Lattice constant c: calculated and measured

TlCu4Se3 (P4/mmm): calculated: PBEsol 10.1 Å; r2SCAN 10.16 Å | measured: 9.837 Å (300 K, powder X-ray diffraction)
PrZnSbO (P4/nmm): calculated: LDA 9.289 Å; PBEsol 9.454 Å | measured: 9.467 Å (293 K, Guinier powder X-ray diffraction); 9.451 Å (powder, 293 K, X-ray diffraction)
hexagonal LiIO3: calculated: PBEsol 5.062 Å; r2SCAN 5.143 Å; PBE0 5.199 Å | measured: 5.171 Å (α, single crystal); 5.171 Å (α, 298 K); 5.172 Å (α); 5.17 Å (diffraction)
rhombohedral NaNiO2: calculated: r2SCAN 15.52 Å; PBEsol 15.47 Å | measured: 15.77 Å (rhombohedral high-temperature form, CsCl2I type, high-temperature form, stable above about 220 C, X-ray diffraction)
Y5Sn3 (P63/mcm): calculated: LDA 6.411 Å; PBEsol 6.477 Å; r2SCAN 6.595 Å | measured: 6.536 Å (precipitate in Ti alloy)
C14 ScMn2 (P63/mmc): calculated: PBE 8.168 Å; vdW-DF-cx 8.001 Å; PBEsol 7.936 Å | measured: 8.253 Å (powder)
ThSi2-type YSi2 (I41/amd): calculated: r2SCAN 14.55 Å; PBEsol 14.64 Å | measured: 13.42 Å (alpha-ThSi2 type)
TaNi2 (I4/mmm): calculated: PBEsol 7.795 Å; r2SCAN 7.822 Å; PBE 7.893 Å | measured: 7.905 Å (diffraction); 7.95 Å (Cr2Al type, X-ray powder diffraction)
chalcopyrite ZnGeAs2: calculated: PBE0 11.2 Å; HSE06 11.21 Å; PBE 11.36 Å | measured: 11.14 Å (chalcopyrite); 11.15 Å
NaSmSe2 (R-3m): calculated: PBEsol 20.39 Å | measured: 20.8 Å (α-NaFeO2 type, hexagonal axes)
Cr2GaC MAX phase (P63/mmc): calculated: PBEsol 12.38 Å; r2SCAN 12.4 Å | measured: 12.606 Å (295 K, powder XRD); 12.61 Å (MAX phase)
rhombohedral FeF3 (R-3c): calculated: PBE 13.48 Å; PBEsol 13.42 Å | measured: 13.331 Å (VF3 type); 13.321 Å (VF3 type); 13.336 Å (295 K, time-of-flight neutron powder diffraction)
NaAuTe (P63/mmc): calculated: PBE 8.686 Å; r2SCAN 8.465 Å; PBEsol 8.403 Å | measured: 8.483 Å (diffraction)
TiAl3-type TaGa3: calculated: PBEsol 8.633 Å; PBE 8.755 Å | measured: 8.94 Å (diffraction); 8.704 Å (D022)
Dy3MnAlS7 (P63): calculated: PBE 6.158 Å | measured: 6.12 Å
Zr2TlC MAX phase: calculated: r2SCAN 15 Å; PBEsol 14.87 Å | measured: 14.78 Å (experimental value quoted in a DFT paper's table)